DFT results

| Crystal | Space group | Case | experimental value | Theory | Remark | Result |
|---|---|---|---|---|---|---|
| P | Pa-3 | - | P (Cmce): volume = 19.03 Å³/atom (293 K, diffraction) | r2SCAN+D3(BJ) | - | V/N 35 Å3/atom |
| Mg$_{5}$Ag | I4/mcm, No. 140 | - | - | DFT-PBEsol | without LO-TO splitting | ω$_{max}$(Γ) 287 cm⁻¹ |
| monoclinic MoPO5 | C2/c | 4 GPa | - | hybrid DFT (HSE06) | - | net magnetization 0.1 μB per atom |
| Co$_{8}$Fe$_{2}$Nb | C2/m, No. 12 | - | - | BEEF-vdW | - | net magnetization 1.3 μB per atom |